formula & symmetry & system & method & calculated min. direct gap [eV] & experiment \\
\hline
Sn$_3$S$_2$Se$_4$ & C2/m & - & HSE06 & 1.678 & - \\
Na2TaNO6 & R32 & - & HSE06@PBE & 3.542 & - \\
cassiterite (SnO$_2$) & - & at p = 12 GPa & GW (G₀W₀@PBE) & 3.193 & SnO2 (P42/mnm) at ambient pressure: band gap 3.6 eV (300 K, optical) \\
Ga$_2$O$_3$ & P$\bar{3}$m1 & - & LDA (VWN) & 2.357 & Ga2O3 (β, C2/m): smallest direct gap 4.9 eV (ARPES) \\
PbBi$_2$Te$_4$ & - & 2D sheet & r2SCAN & 1.492 & - \\
InAl5P6 & Pmm2 & on the lattice of InAl5As6 & HSE06@PBE & 2.329 & - \\
wurtzite ZnO & - & - & PBE0@PBE & 3.249 & band gap 3.37 eV (wurtzite) \\
GaAl$_2$F$_9$ & P4/mmm & - & PBE0@PBE & 9.017 & - \\